Relaxed structures from a DFT study of Be on Si's site in ZrSiO4 (I41/amd)

They can include metastable forms and reference structures, such as a clean host or a free molecule. Learned potentials proposed many of the starting structures, and made any amorphous part.

A periodic cell (BeO168Si41Zr42, atomic moments summing to 1.6 μB), relaxed in r2SCAN with forces of up to 0.22 eV/Å left:
252
Lattice="-13.2452 0 5.988 -6.6226 -13.2452 0 3.3113 3.3113 14.9701" pbc="T T T"
O -4.526 -8.275 0.324
Si -3.31 -4.974 0.746
O -6.598 -10.363 1.134
O -6.608 -12.812 1.263
O -9.933 -12.812 1.845
O -3.309 -6.189 1.822
O -3.31 -3.751 1.816
Be -6.513 -11.482 2.241
Si -6.623 -4.978 2.243
Zr -3.32 -1.666 2.243
O -1.226 -1.675 2.649
O -7.848 -8.274 2.669
O -5.398 -8.275 2.675
O -5.405 -1.654 2.673
O -12.044 -11.593 3.322
O -7.841 -11.553 3.26
O -7.841 -4.972 3.321
O -5.404 -4.969 3.319
Si -6.625 -8.275 3.733
Zr -9.932 -4.968 3.741
Zr -3.315 -4.974 3.74
Si -6.627 -1.659 3.743
Zr -9.989 -11.59 3.76
O -9.924 -9.502 4.171
O -9.935 -7.061 4.166
O -3.312 -7.055 4.172
O -9.938 -2.877 4.169
O -3.314 -2.875 4.162
O -3.299 -0.437 4.168
O -13.246 -9.508 4.815
O -6.657 -9.502 4.796
O -13.243 -7.069 4.813
O -6.619 -7.064 4.817
O -6.626 -2.878 4.815
O -6.626 -0.439 4.816
O -0.048 -0.413 4.778
Zr -13.261 -11.595 5.249
Zr -6.567 -11.58 5.199
Si -9.933 -8.278 5.241
Zr -13.246 -4.985 5.23
Zr -6.622 -4.971 5.238
Si -9.935 -1.655 5.239
Si -3.31 -1.66 5.239
O -8.708 -11.591 5.639
O -17.78 -11.623 5.68
O -15.345 -11.589 5.668
O -11.154 -11.593 5.668
O -11.156 -4.97 5.663
O -8.716 -4.97 5.664
O -4.531 -4.967 5.662
O -2.092 -4.962 5.661
O -15.334 -8.281 6.309
O -11.154 -8.284 6.311
O -8.715 -8.272 6.314
O -4.536 -8.287 6.311
O -8.718 -1.659 6.313
O -4.532 -1.655 6.308
O -2.092 -1.663 6.311
O -11.159 -1.649 6.31
Si -16.558 -11.593 6.749
Si -9.915 -11.592 6.728
Zr -13.249 -8.29 6.739
Zr -6.625 -8.28 6.737
Si -9.936 -4.969 6.736
Si -3.312 -4.966 6.734
Zr -13.249 -1.71 6.722
Zr -6.623 -1.66 6.737
O -13.249 -10.378 7.16
O -6.613 -10.363 7.155
O -13.245 -6.2 7.159
O -6.626 -6.188 7.16
O -13.243 -3.769 7.156
O -6.625 -3.751 7.159
O -6.63 0.432 7.16
O 0.01 0.435 7.152
O -16.555 -10.366 7.805
O -9.924 -10.372 7.802
O -9.937 -6.188 7.81
O -3.314 -6.186 7.806
O -9.941 -3.747 7.806
O -3.314 -3.747 7.806
O -9.932 0.428 7.811
O -3.301 0.434 7.801
Si -13.255 -11.595 8.239
Si -6.618 -11.588 8.222
Zr -16.561 -8.285 8.236
Zr -9.934 -8.281 8.234
Zr -3.312 -8.276 8.24
Si -13.246 -4.986 8.234
Si -6.625 -4.969 8.233
Zr -9.929 -1.651 8.238
Zr -3.312 -1.655 8.234
O -12.036 -1.647 8.637
O -14.465 -8.28 8.658
O -12.025 -8.283 8.659
O -7.842 -8.28 8.658
O -5.404 -8.276 8.659
O -7.842 -1.662 8.658
O -5.404 -1.657 8.655
O -1.218 -1.651 8.654
O -18.637 -11.572 9.345
O -14.47 -11.592 9.309
O -12.025 -11.592 9.301
O -14.465 -4.968 9.304
O -12.027 -4.972 9.305
O -7.845 -4.969 9.305
O -5.405 -4.97 9.303
O -1.217 1.656 9.297
O 1.222 1.658 9.303
Zr -16.619 -11.587 9.734
Si -13.247 -8.278 9.731
Si -6.623 -8.278 9.731
Zr -9.933 -4.969 9.731
Zr -3.312 -4.965 9.725
Si -6.622 -1.658 9.731
Si 0.001 -1.654 9.729
Si -13.255 -1.645 9.713
Zr -3.312 1.654 9.728
O -3.313 -2.871 10.15
O -16.554 -9.493 10.158
O -9.93 -9.5 10.154
O -9.931 -7.061 10.156
O -3.315 -7.054 10.159
O -9.942 -2.878 10.153
O -9.937 -0.442 10.153
O -3.313 -0.436 10.152
O -13.245 -9.495 10.807
O -6.622 -9.498 10.804
O -13.246 -7.055 10.801
O -6.625 -7.06 10.804
O -13.237 -2.86 10.792
O -6.625 -2.879 10.802
O -6.624 -0.441 10.803
O 0.003 -0.435 10.801
Si -16.557 -8.277 11.23
Si -9.931 -8.281 11.228
Si -3.315 -8.27 11.239
Zr -13.245 -4.961 11.227
Zr -6.622 -4.969 11.227
Si -9.938 -1.657 11.226
Si -3.314 -1.654 11.227
Zr -6.635 1.654 11.221
Zr -0.002 1.654 11.22
O -4.533 -4.954 11.641
O -2.091 -4.954 11.641
O -4.534 1.654 11.65
O -2.093 1.653 11.649
O -17.77 -11.588 11.689
O -15.332 -11.588 11.661
O -11.153 -4.966 11.65
O -8.714 -4.968 11.652
O 2.088 1.671 11.661
O -15.339 -8.273 12.305
O -11.15 -8.279 12.301
O -8.71 -8.281 12.302
O -4.536 -8.268 12.31
O -8.719 -1.66 12.3
O -4.534 -1.659 12.298
O -2.092 -1.656 12.297
O -11.162 -1.643 12.293
Zr -13.245 -8.278 12.725
Zr -6.615 -8.284 12.727
Si -9.934 -4.967 12.724
Si -3.312 -4.948 12.71
Zr -6.623 -1.656 12.725
Zr -0.004 -1.658 12.723
Zr -13.249 -1.646 12.721
Si -9.914 1.658 12.741
Si -3.314 1.651 12.722
O -6.631 -10.371 13.147
O -13.244 -6.181 13.145
O -6.627 -3.753 13.148
O -13.244 -3.741 13.145
O 0.001 0.435 13.149
O -13.25 -10.368 13.153
O -6.613 -6.196 13.155
O -6.629 0.434 13.151
O -16.546 -10.366 13.812
O -9.93 -10.373 13.796
O -9.931 -6.188 13.797
O -3.312 -6.181 13.763
O -9.936 -3.746 13.794
O -3.311 -3.745 13.792
O -9.921 0.436 13.81
O -3.311 0.432 13.797
Zr -9.929 -8.281 14.22
Si -13.244 -4.962 14.218
Si -6.623 -4.971 14.222
Zr -9.935 -1.653 14.223
Zr -3.313 -1.67 14.229
Si -6.626 1.654 14.222
Si -0.004 1.656 14.218
Zr -3.3 -8.224 14.265
O -14.464 -8.275 14.647
O -12.024 -8.278 14.648
O -12.026 -1.653 14.643
O -7.845 -1.657 14.647
O -5.407 -1.655 14.646
O -1.217 -1.659 14.643
O -7.826 -8.277 14.657
O -5.378 -8.325 14.684
O -14.466 -4.963 15.287
O -12.025 -4.964 15.292
O -7.844 -4.972 15.294
O -5.408 -4.973 15.295
O -7.843 1.655 15.301
O -5.405 1.654 15.294
O -1.219 1.656 15.297
O 1.218 1.666 15.291
Si -13.245 -8.277 15.72
Si -6.61 -8.286 15.736
Zr -9.934 -4.966 15.716
Zr -3.309 -5.026 15.718
Si -6.625 -1.654 15.718
Zr -3.317 1.647 15.714
Zr -9.935 1.662 15.729
O -9.935 -9.501 16.143
O -9.937 -7.062 16.144
O -9.932 -2.875 16.142
O -3.311 -2.882 16.143
O -3.31 -0.438 16.147
O -16.56 -9.491 16.153
O -9.936 -0.432 16.15
O -13.248 -9.497 16.792
O -13.246 -7.057 16.791
O -6.621 -7.065 16.808
O -13.245 -2.874 16.788
O -6.624 -2.874 16.791
O -6.625 -0.436 16.794
Si -9.951 -8.282 17.214
Zr -13.247 -4.967 17.211
Zr -6.617 -4.961 17.21
Si -9.935 -1.656 17.215
Zr -6.628 1.656 17.214
O -11.153 -4.973 17.639
O -8.712 -4.977 17.641
O -4.534 1.652 17.639
O -8.718 1.67 17.652
O -15.338 -8.269 18.296
O -11.165 -8.283 18.29
O -11.154 -1.662 18.288
O -8.715 -1.661 18.289
Zr -13.257 -8.282 18.713
Si -9.934 -4.977 18.712
Si -9.939 1.676 18.725
O -13.254 -6.191 19.14
O -13.242 -3.751 19.133
O -6.619 2.873 19.136
O -9.939 0.434 19.781
O -9.938 2.881 19.818
Si -13.244 -4.968 20.21
O -12.022 -1.659 20.634

A periodic cell (BeO168Si41Zr42, charge -1, atomic moments summing to 0.8 μB), relaxed in r2SCAN:
252
Lattice="-13.2452 0 5.988 -6.6226 -13.2452 0 3.3113 3.3113 14.9701" pbc="T T T"
O -4.526 -8.282 0.324
Si -3.311 -4.967 0.749
O -6.621 -12.807 1.166
O -6.621 -10.374 1.171
O -9.945 -12.814 1.821
O -3.308 -6.187 1.821
O -3.314 -3.747 1.82
Be -6.619 -11.594 2.248
Si -6.623 -4.977 2.241
Zr -3.307 -1.651 2.244
O -7.847 -8.266 2.669
O -5.398 -8.266 2.67
O -5.404 -1.66 2.668
O -1.226 -1.666 2.668
O -12.021 -11.589 3.322
O -7.839 -11.591 3.321
O -7.843 -4.967 3.317
O -5.403 -4.968 3.317
Zr -9.876 -11.59 3.743
Si -6.623 -8.273 3.733
Zr -9.934 -4.966 3.742
Zr -3.311 -4.968 3.741
Si -6.623 -1.658 3.741
O -9.93 -9.492 4.167
O -9.937 -7.054 4.169
O -3.307 -7.055 4.171
O -9.934 -2.876 4.166
O -3.315 -2.88 4.169
O -3.309 -0.441 4.167
O -13.245 -9.491 4.817
O -6.623 -9.483 4.811
O -13.244 -7.051 4.816
O -6.623 -7.053 4.81
O -6.622 -2.877 4.814
O -6.622 -0.44 4.815
O -0.002 -0.45 4.811
Zr -6.622 -11.589 5.143
Zr -13.232 -11.587 5.232
Si -9.933 -8.275 5.24
Zr -6.622 -4.97 5.239
Zr -13.245 -4.95 5.248
Si -9.932 -1.656 5.24
Si -3.312 -1.659 5.238
O -17.758 -11.588 5.669
O -15.327 -11.589 5.668
O -11.153 -11.589 5.671
O -8.71 -11.589 5.673
O -11.15 -4.965 5.664
O -8.713 -4.966 5.665
O -4.53 -4.969 5.666
O -2.091 -4.969 5.667
O -15.333 -8.273 6.311
O -11.152 -8.277 6.313
O -8.716 -8.273 6.314
O -4.529 -8.274 6.316
O -11.149 -1.653 6.311
O -8.711 -1.661 6.31
O -4.531 -1.657 6.312
O -2.094 -1.66 6.313
Si -16.546 -11.589 6.745
Si -9.932 -11.59 6.737
Zr -13.245 -8.274 6.737
Zr -6.621 -8.29 6.732
Si -9.932 -4.966 6.737
Si -3.311 -4.969 6.738
Zr -6.623 -1.654 6.737
Zr -13.247 -1.594 6.735
O -13.245 -10.366 7.162
O -6.626 -10.359 7.157
O -13.245 -6.184 7.164
O -6.623 -6.188 7.161
O -13.246 -3.742 7.157
O -6.622 -3.747 7.162
O -6.623 0.436 7.162
O -0.002 0.426 7.157
O -16.541 -10.364 7.81
O -9.936 -10.371 7.814
O -9.935 -6.186 7.81
O -3.31 -6.189 7.812
O -9.931 -3.748 7.81
O -3.313 -3.749 7.809
O -9.92 0.432 7.809
O -3.314 0.435 7.813
Si -13.255 -11.588 8.235
Si -6.626 -11.589 8.211
Zr -16.56 -8.283 8.235
Zr -9.932 -8.28 8.236
Zr -3.312 -8.28 8.245
Si -13.245 -4.956 8.23
Si -6.623 -4.969 8.232
Zr -3.311 -1.657 8.235
Zr -9.94 -1.65 8.233
O -14.464 -8.273 8.66
O -12.023 -8.275 8.661
O -7.844 -8.274 8.66
O -5.402 -8.275 8.662
O -12.021 -1.666 8.658
O -7.843 -1.658 8.658
O -5.403 -1.657 8.659
O -1.222 -1.66 8.659
O -18.65 -11.591 9.312
O -14.468 -11.589 9.31
O -12.028 -11.589 9.304
O -14.464 -4.964 9.306
O -12.025 -4.965 9.306
O -7.842 -4.968 9.306
O -5.403 -4.968 9.305
O -1.22 1.655 9.298
O 1.213 1.657 9.297
Zr -16.618 -11.589 9.73
Si -13.244 -8.275 9.731
Si -6.623 -8.277 9.731
Zr -9.935 -4.968 9.731
Zr -3.311 -4.973 9.732
Si -13.246 -1.659 9.72
Si -6.624 -1.657 9.73
Si -0.001 -1.657 9.729
Zr -3.314 1.655 9.732
O -16.559 -9.492 10.157
O -9.934 -9.498 10.158
O -9.932 -7.059 10.158
O -3.309 -7.062 10.165
O -9.931 -2.88 10.158
O -3.313 -2.878 10.155
O -9.937 -0.441 10.155
O -3.314 -0.439 10.156
O -13.243 -9.493 10.805
O -6.626 -9.498 10.801
O -13.244 -7.056 10.804
O -6.625 -7.057 10.803
O -13.246 -2.879 10.797
O -6.624 -2.877 10.802
O -6.622 -0.44 10.804
O -0.002 -0.437 10.801
Zr -13.261 -11.589 11.219
Si -16.555 -8.276 11.231
Si -9.931 -8.279 11.231
Zr -13.245 -4.962 11.228
Zr -6.622 -4.969 11.227
Si -9.934 -1.658 11.227
Si -3.312 -1.659 11.229
Zr -0.004 1.656 11.217
Si -3.308 -8.278 11.252
O -4.531 -4.967 11.649
O -2.092 -4.967 11.649
O 2.087 1.655 11.645
O -17.781 -11.588 11.664
O -15.337 -11.588 11.661
O -11.153 -4.968 11.653
O -8.714 -4.967 11.654
O -4.537 1.652 11.651
O -2.095 1.651 11.65
O -15.335 -8.278 12.303
O -11.152 -8.278 12.301
O -8.712 -8.279 12.302
O -4.54 -8.278 12.305
O -11.152 -1.66 12.301
O -8.714 -1.657 12.3
O -4.533 -1.66 12.299
O -2.091 -1.658 12.299
Zr -13.243 -8.278 12.726
Zr -6.609 -8.28 12.73
Si -9.934 -4.968 12.726
Si -3.311 -4.971 12.725
Zr -6.622 -1.654 12.724
Zr 0 -1.655 12.724
Zr -13.246 -1.642 12.719
Si -3.317 1.649 12.723
Si -9.937 1.657 12.727
O -6.63 -10.371 13.146
O -6.627 -6.184 13.148
O -13.244 -3.744 13.148
O -6.623 -3.747 13.149
O -6.626 0.435 13.149
O -0.003 0.435 13.146
O -13.246 -10.368 13.15
O -13.244 -6.186 13.151
O -16.557 -10.369 13.803
O -9.938 -10.375 13.795
O -9.935 -6.187 13.798
O -3.311 -6.192 13.789
O -9.934 -3.747 13.797
O -3.311 -3.748 13.789
O -9.933 0.436 13.801
O -3.315 0.43 13.796
Zr -9.93 -8.281 14.223
Si -13.244 -4.963 14.22
Si -6.625 -4.967 14.222
Zr -9.936 -1.654 14.223
Zr -3.312 -1.672 14.229
Si -6.625 1.655 14.22
Si -0.005 1.655 14.218
Zr -3.308 -8.28 14.318
O -14.463 -8.278 14.649
O -12.024 -8.278 14.646
O -12.025 -1.658 14.648
O -7.844 -1.657 14.647
O -5.407 -1.655 14.645
O -1.218 -1.656 14.646
O -7.847 -8.278 14.652
O -5.416 -8.278 14.65
O -14.464 -4.965 15.292
O -12.025 -4.965 15.294
O -7.847 -4.963 15.292
O -5.408 -4.97 15.294
O -7.844 1.656 15.293
O -5.405 1.654 15.293
O -1.226 1.652 15.29
O 1.212 1.659 15.292
Si -13.242 -8.278 15.721
Si -6.626 -8.278 15.729
Zr -9.935 -4.969 15.72
Zr -3.311 -5.026 15.719
Si -6.625 -1.656 15.719
Zr -9.941 1.66 15.718
Zr -3.313 1.651 15.717
O -9.934 -9.499 16.143
O -9.933 -7.06 16.144
O -9.934 -2.875 16.144
O -3.311 -2.88 16.139
O -9.935 -0.436 16.143
O -3.312 -0.439 16.144
O -16.555 -9.494 16.153
O -13.24 -9.5 16.789
O -13.24 -7.056 16.789
O -6.634 -7.053 16.792
O -13.245 -2.876 16.79
O -6.625 -2.875 16.791
O -6.624 -0.436 16.789
Si -9.926 -8.28 17.221
Zr -13.246 -4.968 17.214
Zr -6.618 -4.972 17.216
Si -9.934 -1.654 17.217
Zr -6.627 1.657 17.213
O -11.153 -4.963 17.641
O -8.715 -4.962 17.64
O -8.717 1.654 17.636
O -4.532 1.653 17.639
O -15.324 -8.278 18.294
O -11.154 -8.278 18.287
O -11.155 -1.656 18.287
O -8.714 -1.654 18.288
Zr -13.251 -8.278 18.719
Si -9.933 -4.96 18.715
Si -9.938 1.658 18.709
O -13.239 -6.183 19.136
O -13.246 -3.747 19.137
O -6.619 2.872 19.136
O -9.938 0.437 19.775
O -9.936 2.879 19.773
Si -13.243 -4.966 20.211
O -12.028 -1.656 20.633

A periodic cell (BeO168Si41Zr42, charge +1, atomic moments summing to 0.8 μB), relaxed in r2SCAN with forces of up to 0.28 eV/Å left:
252
Lattice="-13.2452 0 5.988 -6.6226 -13.2452 0 3.3113 3.3113 14.9701" pbc="T T T"
O -4.55 -8.277 0.317
Si -3.313 -4.965 0.747
O -6.624 -12.302 1.169
O -6.622 -10.87 1.169
O -9.895 -12.808 1.812
O -3.331 -6.189 1.814
O -3.295 -3.74 1.815
Zr -3.321 -1.641 2.247
Si -6.622 -4.913 2.252
Be -6.624 -11.583 2.637
O -7.819 -8.329 2.627
O -5.428 -8.33 2.627
O -1.196 -1.601 2.628
O -5.404 -1.647 2.672
O -12.014 -11.587 3.322
O -7.843 -4.947 3.312
O -5.4 -4.942 3.309
O -7.862 -11.585 3.458
Si -6.623 -8.298 3.739
Zr -9.932 -4.965 3.742
Zr -3.312 -4.963 3.739
Si -6.625 -1.653 3.744
Zr -9.896 -11.586 3.774
O -9.931 -9.489 4.168
O -9.919 -7.059 4.161
O -3.331 -7.058 4.155
O -9.937 -2.874 4.171
O -3.292 -2.867 4.158
O -3.309 -0.438 4.168
O -13.253 -9.514 4.817
O -6.624 -9.488 4.836
O -13.251 -7.085 4.81
O -6.624 -7.051 4.776
O -6.626 -2.875 4.813
O -6.628 -0.438 4.82
O -0.001 -0.441 4.836
Zr -13.242 -11.6 5.249
Si -9.932 -8.273 5.243
Zr -13.246 -5.025 5.22
Zr -6.621 -4.965 5.24
Si -9.939 -1.653 5.24
Si -3.307 -1.655 5.242
Zr -6.623 -11.588 5.282
O -17.795 -11.588 5.628
O -15.353 -11.591 5.667
O -11.166 -11.587 5.68
O -8.727 -11.584 5.73
O -11.16 -4.974 5.664
O -8.717 -4.964 5.66
O -4.53 -4.955 5.654
O -2.093 -4.958 5.653
O -15.348 -8.285 6.316
O -11.156 -8.275 6.309
O -8.715 -8.273 6.317
O -4.533 -8.276 6.308
O -11.171 -1.654 6.305
O -8.724 -1.652 6.318
O -4.531 -1.658 6.308
O -2.091 -1.651 6.317
Si -16.586 -11.589 6.731
Zr -13.244 -8.31 6.738
Zr -6.625 -8.277 6.74
Si -9.935 -4.964 6.734
Si -3.311 -4.957 6.73
Zr -13.243 -1.81 6.738
Zr -6.62 -1.657 6.739
Si -9.959 -11.585 6.766
O -13.254 -10.381 7.166
O -6.621 -10.361 7.191
O -13.248 -6.215 7.153
O -6.619 -6.183 7.15
O -13.245 -3.792 7.162
O -6.623 -3.748 7.158
O -6.631 0.429 7.167
O 0.002 0.431 7.191
O -16.596 -10.366 7.799
O -9.963 -10.363 7.835
O -9.933 -6.181 7.808
O -3.309 -6.178 7.796
O -9.949 -3.739 7.801
O -3.312 -3.741 7.808
O -9.973 0.435 7.8
O -3.341 0.439 7.833
Si -13.26 -11.599 8.243
Zr -16.544 -8.288 8.232
Zr -9.934 -8.274 8.241
Zr -3.31 -8.275 8.209
Si -13.244 -5.02 8.243
Si -6.619 -4.968 8.231
Zr -9.92 -1.644 8.235
Zr -3.312 -1.648 8.238
Si 0.001 1.658 8.254
O -12.048 -1.602 8.616
O -14.465 -8.285 8.66
O -12.029 -8.28 8.658
O -7.843 -8.27 8.66
O -5.401 -8.27 8.658
O -7.842 -1.658 8.662
O -5.403 -1.659 8.658
O -1.221 -1.656 8.665
O -14.48 -11.593 9.308
O -12.038 -11.592 9.315
O -14.47 -4.988 9.297
O -12.022 -4.985 9.301
O -7.841 -4.964 9.302
O -5.402 -4.967 9.307
O -1.222 1.657 9.322
O 1.224 1.656 9.325
O -18.63 -11.586 9.444
Zr -9.944 -11.581 9.74
Si -13.244 -8.281 9.735
Si -6.622 -8.273 9.729
Zr -9.928 -4.964 9.725
Zr -3.311 -4.958 9.724
Si -6.619 -1.655 9.734
Si 0 -1.654 9.735
Si -13.245 -1.631 9.727
Zr -16.593 -11.59 9.76
O -3.307 -7.047 10.121
O -9.952 -2.871 10.149
O -16.561 -9.491 10.151
O -9.934 -9.488 10.164
O -9.936 -7.05 10.157
O -3.314 -2.874 10.164
O -9.938 -0.442 10.155
O -3.312 -0.429 10.159
O -13.245 -9.495 10.81
O -6.626 -9.491 10.806
O -13.246 -7.056 10.801
O -6.627 -7.055 10.805
O -13.246 -2.877 10.766
O -6.618 -2.875 10.806
O -6.622 -0.437 10.808
O 0.006 -0.436 10.811
Zr -13.255 -11.588 11.226
Si -16.561 -8.272 11.222
Si -9.94 -8.267 11.231
Si -3.309 -8.271 11.167
Zr -13.244 -4.966 11.228
Zr -6.619 -4.963 11.228
Si -9.938 -1.658 11.231
Si -3.313 -1.648 11.226
Zr 0.001 1.659 11.233
O -11.152 -4.961 11.649
O -8.711 -4.961 11.649
O -17.767 -11.596 11.715
O -15.33 -11.595 11.664
O -4.529 -4.979 11.67
O -2.092 -4.978 11.67
O -4.533 1.672 11.655
O -2.088 1.673 11.658
O 2.094 1.672 11.681
O -15.339 -8.27 12.291
O -11.155 -8.265 12.306
O -8.719 -8.265 12.306
O -4.524 -8.27 12.251
O -11.155 -1.655 12.306
O -8.716 -1.659 12.3
O -4.529 -1.638 12.304
O -2.094 -1.638 12.301
Zr -13.244 -8.277 12.727
Zr -6.647 -8.273 12.715
Si -9.932 -4.96 12.72
Si -3.311 -4.956 12.739
Zr -13.245 -1.652 12.73
Zr -6.627 -1.65 12.725
Zr -0.001 -1.654 12.726
Si -3.312 1.685 12.721
Si -9.912 1.651 12.751
O -13.248 -6.181 13.147
O -13.248 -3.744 13.14
O -13.248 -10.366 13.156
O -6.617 -10.361 13.155
O -6.617 -6.186 13.152
O -6.615 -3.744 13.152
O -6.622 0.437 13.156
O 0.004 0.439 13.156
O -16.528 -10.372 13.815
O -9.929 -10.348 13.801
O -9.928 -6.179 13.796
O -9.929 -3.745 13.795
O -3.31 -3.714 13.798
O -9.905 0.432 13.827
O -3.308 0.466 13.794
O -3.31 -6.15 13.865
Zr -3.308 -8.275 14.037
Zr -9.931 -8.262 14.228
Si -13.248 -4.961 14.218
Si -6.616 -4.964 14.221
Zr -9.933 -1.658 14.226
Zr -3.312 -1.596 14.198
Si -6.621 1.659 14.226
Si 0.008 1.662 14.223
O -14.462 -8.273 14.644
O -12.02 -8.272 14.648
O -5.38 -8.274 14.61
O -7.838 -1.661 14.649
O -1.225 -1.644 14.646
O -7.823 -8.272 14.652
O -12.023 -1.66 14.654
O -5.394 -1.647 14.65
O -14.465 -4.958 15.296
O -12.027 -4.96 15.291
O -7.83 -4.967 15.3
O -5.383 -4.964 15.287
O -7.833 1.654 15.312
O -5.398 1.661 15.296
O -1.208 1.667 15.3
O 1.24 1.658 15.289
Si -13.242 -8.275 15.716
Si -6.589 -8.274 15.714
Zr -9.936 -4.964 15.708
Zr -3.312 -4.808 15.716
Si -6.618 -1.657 15.719
Zr -9.928 1.651 15.732
Zr -3.311 1.686 15.717
O -16.555 -9.5 16.118
O -9.926 -9.486 16.146
O -9.927 -7.052 16.145
O -9.93 -2.881 16.143
O -3.31 -2.83 16.141
O -3.31 -0.405 16.135
O -9.932 -0.439 16.162
O -13.237 -9.494 16.792
O -13.239 -7.056 16.791
O -6.582 -7.053 16.783
O -13.25 -2.872 16.799
O -6.603 -2.881 16.789
O -6.627 -0.439 16.796
Si -9.915 -8.269 17.222
Zr -13.249 -4.964 17.214
Zr -6.636 -4.976 17.216
Si -9.933 -1.667 17.218
Zr -6.622 1.657 17.219
O -11.157 -4.979 17.635
O -8.717 -4.979 17.639
O -4.531 1.664 17.64
O -8.713 1.672 17.667
O -15.339 -8.273 18.238
O -11.143 -8.276 18.289
O -11.151 -1.677 18.293
O -8.713 -1.682 18.291
Zr -13.216 -8.277 18.703
Si -9.94 -4.992 18.707
Si -9.932 1.649 18.736
O -13.25 -6.189 19.138
O -13.249 -3.746 19.141
O -6.625 2.88 19.14
O -9.932 0.404 19.79
O -9.932 2.845 19.858
Si -13.252 -4.968 20.208
O -12.023 -1.661 20.636

A periodic cell (BeO64Si15Zr16, charge +1, net moment 1 μB), relaxed in HSE06 with forces of up to 0.24 eV/Å left:
96
Lattice="6.6226 -6.6226 5.988 6.6226 6.6226 5.988 -6.6226 -6.6226 5.988" pbc="T T T"
O -1.191 -1.602 2.619
O 1.192 -1.602 2.619
Si 0 -1.637 3.734
Zr 3.251 1.656 3.772
O 3.303 -2.874 4.166
O 3.318 -0.449 4.164
O 0 -2.879 4.782
O 0 -0.464 4.84
Si 3.318 -1.659 5.243
Zr 0 -4.967 5.256
O -4.566 -4.967 5.629
O 4.566 -4.967 5.629
O -2.117 -4.967 5.66
O 2.118 -4.967 5.659
O 2.118 1.656 5.729
O 4.56 1.656 5.665
O 2.109 -1.661 6.33
O 4.553 -1.662 6.305
Si -3.347 -4.967 6.728
Si 3.348 -4.967 6.728
Zr 0 -1.661 6.723
Zr 6.623 -1.491 6.732
Zr 6.623 4.803 6.732
Si 3.354 1.656 6.755
O 0 -6.184 7.14
O 0 -3.75 7.139
O 6.623 -5.629 7.165
O 6.624 -4.309 7.166
O 6.623 0.461 7.156
O 6.623 2.85 7.156
O -3.363 -6.186 7.799
O 3.363 -6.186 7.799
O -3.363 -3.748 7.799
O 3.363 -3.748 7.799
O 3.37 0.436 7.832
O 3.37 2.875 7.832
Zr -3.301 -8.267 8.238
Zr 3.302 -8.267 8.239
Si 0 -4.967 8.22
Zr 3.302 -1.667 8.238
Si 6.623 1.656 8.257
O 5.432 -1.71 8.607
O 7.814 -1.71 8.607
O -1.214 -8.297 8.667
O 1.215 -8.297 8.667
Be 6.623 -4.965 8.68
O -1.214 -1.637 8.667
O 1.215 -1.637 8.667
O -1.221 -4.967 9.286
O 1.222 -4.967 9.286
O 5.412 1.656 9.318
O 7.834 1.656 9.318
O 5.379 -4.966 9.462
O 7.867 -4.966 9.462
Si 0 -8.289 9.737
Si 6.623 -1.674 9.722
Si 0 -1.645 9.737
Zr 3.338 1.656 9.727
Zr 9.908 1.656 9.727
Zr 3.372 -4.967 9.76
O 3.32 -9.497 10.154
O 3.306 -7.071 10.152
O 3.306 -2.862 10.152
O 9.94 -2.862 10.152
O 3.32 -0.437 10.154
O 9.926 -0.436 10.154
O 0 -7.053 10.798
O 0 -2.88 10.798
O 6.623 -2.847 10.829
O 6.623 -0.431 10.769
O 0 -9.48 10.864
O 0 -0.454 10.863
Zr 0 -11.59 10.989
Zr 0 -4.967 11.144
Si 3.306 -8.282 11.231
Zr 6.623 -4.967 11.236
Si 3.306 -1.651 11.231
Si 9.94 -1.651 11.231
O 2.063 -4.967 11.653
O 4.505 -4.967 11.717
O 2.071 -8.284 12.293
O 4.514 -8.284 12.318
O 2.071 -1.649 12.293
O 4.514 -1.649 12.318
O 8.732 -1.649 12.318
O 11.175 -1.649 12.293
Si 3.269 -4.967 12.744
Zr 6.623 -1.65 12.711
O 6.623 -6.202 13.122
O 6.623 -3.732 13.122
O 3.253 -6.186 13.82
O 3.253 -3.747 13.82
Si 6.623 -4.967 14.142
Zr 3.321 -8.289 14.226
O 5.412 -4.966 15.23
O 7.834 -4.967 15.23
